Crystal, Symmetry, Case, Method, Remark, Result, expt.
In3GaAl3P7, "Cm, monoclinic", "neutral vacant In site (site 1 of 3), 42 atoms/cell", r2SCANh, "doubtful: a hybrid seldom loses a moment, so this one has probably kept a false state from its start", calculated widest gap near the Fermi level 0.766 eV; calculated gap between filled and empty levels 0.000 eV; net spin moment of the cell 0.000 μB; largest spin moment on one atom 0.469 μB, -
RbBaRhF6, F-43m, "Ca substituting for Rb, 1 in 4", HSE, -, calculated widest gap near the Fermi level 3.712 eV; calculated gap between filled and empty levels 0.000 eV; net spin moment of the cell 1 μB; largest spin moment on one atom 0.215 μB, -
ordered Ag2Se0.25Te0.75, "P1, triclinic", -, HSE, -, calculated widest gap near the Fermi level 0.603 eV; calculated gap between filled and empty levels 0.603 eV, -
CdSiP2 chalcopyrite, -, "B dopant on a Si site, 6.25% B-doped", HSE, -, calculated widest gap near the Fermi level 1.881 eV; calculated gap between filled and empty levels 0.000 eV, undoped CdSiP2 (I-42d): band gap = 2.2 eV